First-principles data

When tetragonal Hf3VCN2 [I4mm] is calculated with optB88-vdW, the density of states within about 0.2 eV of the Fermi level is 0.496 states/eV per atom.
When tetragonal Ca-Nb-Ir compound CaNb2Ir2 [I4/mmm] is calculated with optB88-vdW, the volume is 20.9 Å³ per atom.
When tetragonal potassium palladium chloride (K2PdCl4) [P4/mmm] is calculated with HSE, the calculated band gap is 2.99 eV. In the lab, it shows an optical gap of 1.83 eV (single crystal, 8 K, optical absorption).
When tetragonal V-Cu-Al compound VCuAl2 [P4/mmm] is calculated with HSE, the elastic Debye temperature is 584.5 K.